DFT results

DFT-LDA predicts that the neutral gallium vacancy (VGa) in Al2As2Ga2PSb (No. 42) (32-atom cell, from the pure elements) (remark: doubtful: it includes the strain energy of another functional's geometry) has a formation energy of 3.41 eV.

rev-vdW-DF2 predicts that a 2D slab of GePbS3 (No. 14) (1 layer) has an ionization potential of 6.08 eV.

GGA-PBEsol predicts that the neutral oxygen vacancy (VO) (site 2 of 2) in AlLaO3 (No. 74) (40-atom cell) has a mean outward shift of the defect site's first shell of neighbours of -0.001 Å and a largest shift of a host atom of 0.051 Å.

r2SCAN meta-GGA predicts that the neutral fluorine interstitial (F(i)) in CdTe3Zn2 (No. 156) (24-atom cell) has a largest shift of a host atom of 0.612 Å.

HSE06 hybrid DFT predicts that Ca3GeO (No. 74) has a computed band gap of 0.63 eV. In experiments on it, the band gap is 0.8 eV (powder, diffuse reflectance).

DFT-LDA gives a silver-for-zinc substitution (AgZn) (site 4 of 4) in ordered Mg0.375Zn0.625O (No. 8) (1 in 10) a net spin moment of the cell of 0.990 μB and a largest spin moment on one atom of 0.290 μB.

GFN1-xTB (tight binding) gives an antimony-for-selenium substitution (SbSe) (next to 3 Ti) in MoS2Se2Ti (No. 156) (1 in 8) (remark: doubtful: it relaxed to a cell whose proportions differ from the given one's by over 8%) a density of states within about 0.4 eV of the Fermi level of 0.551 states/eV per atom.

SevenNet-l3i5 (machine-learned potential) predicts that IO3Rb (No. 160) has a volume of 19.9 Å³/atom. When IO3Rb (Pm-3m) is measured, the volume is 18.47 Å³/atom (diffraction).

r2SCAN+rVV10 gives the (010) surface of NiTi (P21/m) (8.0 Å film) a density of states within about 0.2 eV of the Fermi level of 0.983 states/eV per atom.

DFT-LDA gives the (100) surface of α-cristobalite-like CO2 (P41212) (4.1 Å film) a computed smallest direct gap of 4.720 eV.

r2SCAN meta-GGA predicts that the neutral magnesium vacancy (VMg) in Cu2Mg (No. 227) (24-atom cell) has a mean outward shift of the defect site's first shell of neighbours of -0.012 Å and a largest shift of a host atom of 0.201 Å.

GGA-PBEsol predicts that the (100) surface of PdNiGe2 (Pmn21) (3.5 Å film) has a density of states within about 0.2 eV of the Fermi level of 0.650 states/eV per atom.